Calculated properties

formula	space group	experiment	method	result
KY(TeO3)2	Pnma	-	DFT-r2SCAN	cohesive energy 4.69 eV per atom
cubic LiI	-	volume = 27.00 Å³/atom (diffraction)	vdW-DF2	volume 29.2 Å³ per atom